With HSE06, we obtain for AlInN2 in R-3m, #166 (with the lattice vectors of ScAlN2) a calculated band gap E_g of 3.73 eV. Experimentally, Al0.5In0.5N (alloy, wurtzite, P63mc) has an optical gap of 2.56 eV (film, sputtered on sapphire, degenerate n-type 10^20-10^21 cm-3, Burstein-Moss shifted).
Calculations on GaBAs2 in R3m, #160 (+1.5% uniaxial deformation along [0001]) with PBEsol (remark: doubtful: the gap is so narrow that the bands may be crossed or inverted) yield a calculated band gap E_g of 0.10 eV.
With r²SCAN, we obtain for copper in Fm-3m, #225 a calculated band gap E_g of 0.00 eV. As measured, it has a band gap of 0 eV (a metal, no gap).
With HSE06@PBE, we obtain for Zn2SSe in P3m1, #156 (+1.6% (0001) biaxial strain, out-of-plane dimension fixed) a calculated band gap E_g of 2.55 eV.
Calculations on alpha-dilithium oxide with PBE0@PBE yield a calculated band gap E_g of 7.36 eV. In the lab, Li2O (Fm-3m) shows a band gap of 8.0 eV (single crystal).
Calculations on AlBN2 in R3m, #160 (+1.6% (0001) biaxial strain) with LDA yield a calculated band gap E_g of 3.15 eV.
With r2SCAN+D3(BJ)-ATM, we obtain for TaAlN2 in P3m1 a calculated band gap E_g of 0.00 eV.
Calculations on Li2SiN2 in I4/mmm, #139 (with the lattice vectors of Li2CN2) with PBEsol yield a calculated band gap E_g of 0.45 eV.
Calculations on 4H-metallic silver in P6_3/mmc, #194 (P63/mmc before relaxation) with r²SCAN yield a calculated band gap E_g of 0.00 eV. In the lab, Ag (Fm-3m) shows a band gap of 0 eV (a metal, no gap).
Calculations on NaN3 in R-3m (at 3 GPa) with HSE06@PBE yield a calculated band gap E_g of 5.13 eV.
With PBEsol, we obtain for Zn2MgO3 in I-4m2, #119 (+2% (100) biaxial strain) a calculated band gap E_g of 1.24 eV. Measurements on Zn2MgO3 (alloy, P63mc) find a band gap of 3.99 eV (film, optical transmission).
With r²SCAN, we obtain for rock-salt lanthanum monophosphide a calculated band gap E_g of 0.00 eV.
With HSE06@PBE, we obtain for chalcopyrite-type LiPN2 a calculated band gap E_g of 5.11 eV.
With HSE06@PBE, we obtain for delafossite AgInO2 in R-3m a calculated band gap E_g of 1.55 eV. Experimentally, it has a band gap of 2.05 eV (3-layer polytype, powder, diffuse reflectance).
Calculations on Al2NP in Pmc2_1, #26 with HSE03 yield a calculated band gap E_g of 1.15 eV.
Calculations on sphalerite-type cadmium(II) selenide (-1% (001) biaxial strain) with PBEsol yield a calculated band gap E_g of 0.46 eV. In the lab, unstrained CdSe (sphalerite, F-43m) shows a band gap of 1.7 eV (300 K, direct).
Calculations on boron nitride in F-43m, #216 (-1% (111) biaxial strain) with LDA yield a calculated band gap E_g of 4.38 eV. Experimentally, unstrained BN (cubic, F-43m) has a band gap of 6.4 eV.
Calculations on Hf2Al in I4/mcm with PBEsol yield a calculated band gap E_g of 0.00 eV.
Calculations on SiGe in P-6m2 (+3.6% biaxial strain in the (0001) plane) with PBE0 (remark: doubtful: the step to a band edge, which was taken from another method's bands, may not hold here) yield a calculated band gap E_g of 1.13 eV. As measured, Si0.5Ge0.5 (alloy, amorphous) has an optical gap of 1.43 eV (film, hydrogenated a-Si,Ge:H, about 50 at.% Ge, magnetron sputtered, Tauc plot).
With HSE06@PBE, we obtain for zinc-blende gallium monophosphide (-1.6% (001) biaxial strain) a calculated band gap E_g of 2.08 eV. As measured, unstrained GaP (F-43m) has a band gap of 2.26 eV (approximate).
Calculations on Rh2LaGe2 in I4/mmm, #139 with PBE yield a calculated band gap E_g of 0.00 eV.
With PBEsol, we obtain for ε-FeSi in P213 (at 16 GPa) (remark: doubtful: the gap is so narrow that the bands may be crossed or inverted) a calculated band gap E_g of 0.12 eV. In the lab, FeSi (cubic, P213) at ambient pressure shows a band gap of 0.06 eV (approximate, below 100 K; gap closes at higher temperature).
With HSE06@PBE, we obtain for CuAu-ordered GaAlN2 in P-4m2 a calculated band gap E_g of 4.17 eV.
With HSE06@PBE, we obtain for CsNaS in P4/nmm (at 1 GPa) a calculated band gap E_g of 3.68 eV.
With PBEsol, we obtain for Zn3MgSe4 in Cm, #8 a calculated band gap E_g of 1.44 eV.
Calculations on marcasite-type RuAs2 in Pnnm with PBE0@PBE yield a calculated band gap E_g of 1.55 eV. When it is measured, the band gap is 0.8 eV.
Calculations on Na3As-type trisodium phosphide (+1% (0001) biaxial strain) with HSE06@PBE yield a calculated band gap E_g of 1.11 eV.
Calculations on HfTiCO in P4/mmm, #123 with r²SCAN yield a calculated band gap E_g of 0.00 eV.
Calculations on Al2PAs in P3m1, #156 (-2.4% (11-20) biaxial strain) with HSE06 yield a calculated band gap E_g of 1.89 eV.
With HSE06@PBE, we obtain for normal spinel magnesium aluminium oxide a calculated band gap E_g of 7.06 eV.
Calculations on NbTi3CN3 in P4mm, #99 with r2SCAN+SOC yield a calculated band gap E_g of 0.00 eV.
Calculations on ZnTe in F-43m (+1% uniaxial strain along [111]) with PW91 yield a calculated band gap E_g of 1.24 eV. Measurements on unstrained ZnTe (zinc blende, F-43m) find a band gap of 2.25 eV.